Calculated properties

Crystal  Space group  System  Theory  Volume per atom [Å3/atom]  expt.
NiCo3GeSi3  R3  (0001) plane strained biaxially by -1%  PBEsol  11  -
TiNiSi  F-43m  +0.8% uniaxial strain along [111]  PBEsol  14  unstrained TiNiSi (Pnma): volume = 13.19 Å³/atom (diffraction)